DFT results

Formula; Space group; System; Method; Remark; Result; experiment
Mo2GaC MAX phase; P63/mmc; +1% uniaxial deformation along [1-100]; PBEsol; -; "DOS near EF (about ±0.2 eV) 0.562 states/eV per atom; strain energy 0.873 meV atom⁻¹; stress along the uniaxial loading direction (positive for tension) 2.198 GPa"; -
BNbO4; F-43m; ε_biax = +2% in the (001) plane; r2SCAN+D3(BJ); -; volume per atom 18.4 Å3/atom; unstrained BNbO4 (I41/amd): volume 8.81 Å³/atom (diffraction)
ordered K0.2Na0.8I; R-3m; -; DD-r2SCANH+SOC; -; theoretical band gap Eg 5.81 eV; -
Ga4As2BiP; I-4; biaxially strained by +1.6% in the (110) plane, cell otherwise fixed; PBEsol; -; lowest optical-branch frequency at the BZ center (negative for an imaginary mode) 60.70 1/cm; -
RbHS; I4/m; -; SCAN0; -; theoretical lowest direct band-gap energy E_dir 5.577 eV; -
Na2SnBr4; Cmmm; -; PBEsol; -; "G_Hill 7.57 GPa; VRH-averaged elastic modulus E 19.02 GPa; Hill-averaged Poisson ratio 0.257; polycrystalline longitudinal elastic wave velocity vl 2.481 km/s; transverse wave speed cT in a polycrystalline solid 1.419 km/s"; -
AuGeAs2; C2/m; -; MACE-MPA-0 (machine-learned potential); -; lowest optical-branch frequency at the BZ center (negative for an imaginary mode) 53.09 1/cm; -
Y3AuAl3Si2; P-62m; -; r2SCAN; -; electrical resistivity at 300 K 83.2 uOhm cm; -
Ge2MgS2Te; P3m1; -; HSE06; -; volume per atom 22.7 Å3/atom; -
NiAuSn4; P4/mmm; -; MS-B86bl; -; DOS near EF (about ±0.4 eV) 0.449 states/eV per atom; -
RbGaSbH; P3m1; -; HSE06; -; theoretical lowest direct band-gap energy E_dir 1.366 eV; -
Cs2SnH6; P-3m1; -; PBEsol; without LO-TO splitting; highest-frequency Γ mode without LO–TO splitting 1522 1/cm; -
HfPdAgAl; F-43m; -; PBEsol; -; "DOS near EF (about ±0.2 eV) 0.393 states/eV per atom; average band velocity magnitude at EF 5.264 10⁵ m/s; G_Hill 27.31 GPa; VRH-averaged elastic modulus E 77.34 GPa; c11 165.4 GPa; c12 147.2 GPa"; -
NaLiNb2O6; R3; -; AM05; -; "mean electronic dielectric constant ε∞ 4.194; directionally averaged long-wavelength refractive index 2.048; birefringence (ne − no) -0.426"; -
KLaTi2O6; C2/m; -; LMBJ; doubtful; me* 3.64 m₀; -
ordered CdS0.8Te0.2; R3m; -; Stillinger-Weber (force field); -; "G_Hill 34.69 GPa; VRH-averaged elastic modulus E 86.75 GPa; c11 106.2 GPa; c12 36.00 GPa; c13 31.73 GPa; c33 110.3 GPa"; -
alpha-KrF2; -; under 6 GPa; HSE06+D3; -; theoretical lowest direct band-gap energy E_dir 5.293 eV; -
Ag9Li; P4/mmm; -; PET-OMat-S (machine-learned potential); -; "c44 35.68 GPa; Hill-averaged Poisson ratio 0.368; polycrystalline longitudinal elastic wave velocity vl 3.261 km/s; transverse wave speed cT in a polycrystalline solid 1.490 km/s; elastic-constant Debye temperature TD 192.7 K"; -
MoNbCu3Al3; P4mm; -; PET-OMAD-S (machine-learned potential); without LO-TO splitting; highest-frequency Γ mode without LO–TO splitting 364 1/cm; -
SrGaAlS4; P4/nbm; -; HSE06; -; theoretical band gap Eg 3.72 eV; -
Ca2Sn3PbTe6; C2; -; optB88-vdW; doubtful: it includes the strain energy of another functional's geometry; energy relative to the composition-weighted average of CaPb2Te3 and CaSn2Te3 in their Immm forms 0.779 meV atom⁻¹; -
ordered Mg0.25Zn0.75S; P-4m2; -; PBE0; -; theoretical lowest direct band-gap energy E_dir 4.282 eV; Mg0.25Zn0.75S (alloy, P63mc): band gap 3.95 eV (film, 300 K, optical transmission)
rutile VO2; P42/mnm; -; PBEsol; without LO-TO splitting; highest-frequency Γ mode without LO–TO splitting 696 1/cm; VO2 (low-temperature phase, P21/c): highest zone-centre phonon 710 cm⁻¹ (infrared-active, E perpendicular to a_m, infrared spectroscopy)
BeZn2Te3; Imm2; -; HSE06; -; theoretical lowest direct band-gap energy E_dir 2.844 eV; -
Rb4AuCl3; Cmmm; -; PBEsol; -; "lowest optical-branch frequency at the BZ center (negative for an imaginary mode) 31.20 1/cm; mean electronic dielectric constant ε∞ 2.728; directionally averaged long-wavelength refractive index 1.652"; -
ordered AlP0.75Sb0.25; P3m1; in the unit cell of Ga4P3Sb; LDA; doubtful: the gap is so narrow that the bands may be crossed or inverted; theoretical band gap Eg 0.13 eV; -
MgAl2Se4; Cccm; -; PBEsol; -; me* 0.16 m₀; -
AuCu2SbS4; I-42m; +1% uniaxial deformation along [001]; PET-MAD-S 1.6 (machine-learned potential); without LO-TO splitting; highest-frequency Γ mode without LO–TO splitting 318 1/cm; -
fluorite-type PtAl2; Fm-3m; -; HSE12s; -; volume per atom 17.1 Å3/atom; volume 17.20 Å³/atom (diffraction)
ScHfPtPd; F-43m; -; HSE06; -; theoretical band gap Eg 0.00 eV; -
Ba2CoAl; R3m; in the unit cell of Ba2CoGa; r2SCAN; -; "mean nearest-neighbour distance 2.918 Å; avg. NN distance at the Al site (3 neighbors) 2.477 Å"; -
PbSnSeTe; R-3m; -; PBEsol; doubtful: the gap is so narrow that the bands may be crossed or inverted; theoretical lowest direct band-gap energy E_dir 0.033 eV; -